Computed values

formula & space group & case & observed & method & remark & result \\
\hline
Fe (iron) & Fm$\bar{3}$m, no. 225 & - & Fe (Im-3m): shear modulus = 78 GPa (polycrystal, 300 K); Fe (α, bcc, Im-3m): Young's modulus = 207 GPa (298 K) & rev-vdW-DF2 & doubtful & mean density of states in a window of roughly ±0.2 eV centred on E$_{F}$ 1.672 states/eV per atom; average Fermi velocity 3.693 10⁵ m/s; G$_{H}$ 184.0 GPa; aggregate Young's modulus Y (VRH) 458.3 GPa; c$_{11}$ 448.0 GPa; c$_{12}$ 225.7 GPa \\
NaO (sodium peroxide) & P4$_{2}$/mmc, no. 131 & - & - & DFT (r2SCAN) & - & mean density of states in a window of roughly ±0.2 eV centred on E$_{F}$ 0.583 states/eV per atom; average Fermi velocity 2.361 10⁵ m/s \\
TiWO$_{4}$ & Cmmm, no. 65 & using the TiVO$_{4}$ cell parameters & - & DFT (r2SCAN) & - & mean density of states in a window of roughly ±0.2 eV centred on E$_{F}$ 0.602 states/eV per atom \\
Ni$_{3}$In$_{2}$Bi$_{2}$ & C2/m, no. 12 & biaxial ε$_{∥}$ = +4.5%, (100) plane & - & r²SCAN+rVV10 & - & mean density of states in a window of roughly ±0.2 eV centred on E$_{F}$ 0.569 states/eV per atom \\
VS2 & - & sheet, +1.5% uniaxial strain along a shortest lattice vector & - & DFT (LDA) & - & mean density of states in a window of roughly ±0.2 eV centred on E$_{F}$ 0.926 states/eV per atom; spin polarisation of the electronic states near the Fermi level -7.47 %; largest atomic spin magnetic moment 0.209 μ_B \\
ordered Sc$_{2}$FeIn$_{0.5}$Al$_{0.5}$ & Pmmm, no. 47 & - & - & revPBE & - & mean density of states in a window of roughly ±0.2 eV centred on E$_{F}$ 0.367 states/eV per atom \\
FeNiB$_{2}$ & Pmn2$_{1}$, no. 31 & shear strain of +6.75% between the [001] and [010] directions & - & optB88-vdW & doubtful & mean density of states in a window of roughly ±0.2 eV centred on E$_{F}$ 0.367 states/eV per atom \\
TiMoSi2 & Pmm2 & - & - & optB88-vdW & - & mean density of states in a window of roughly ±0.2 eV centred on E$_{F}$ 0.471 states/eV per atom; average Fermi velocity 5.130 10⁵ m/s \\